1. Ca4N2HBr (R-3m): LAK (remark: doubtful) hole mass (harmonic mean over directions) 3.988 m_e
2. TaNb2Mn3 intermetallic (No. 139), I4/mmm order with 56% unlike pairs: r2SCAN meta-GGA volume 14.2 Å³/atom
3. tetragonal perovskite SRO (No. 140), -1.2% biaxial strain in the (100) plane: r2SCAN meta-GGA volume 12.0 Å³/atom; vs observed: unstrained SrRuO3 (Pnma): volume 12.08 Å³/atom (diffraction)
4. ZnAs2 (I4122): SCAN+rVV10 volume 21.0 Å³/atom; vs observed: ZnAs2 (P21/c): volume 23.29 Å³/atom (diffraction)
5. MgBi4O8 (P-1): GGA-PBEsol mean electron mass 0.59 m_e
6. Zr6Hf2ON (No. 225), +1% uniaxial strain along [110]: AM05 theoretical band gap 0.00 eV
7. K3MnZn2F9 (potassium manganese zinc fluoride) (No. 194): PBE+U lattice constant a 5.966 Å, lattice constant c 14.80 Å
8. Ca3Cd2Ge4 (C2/m): r2SCAN meta-GGA volume 23.3 Å³/atom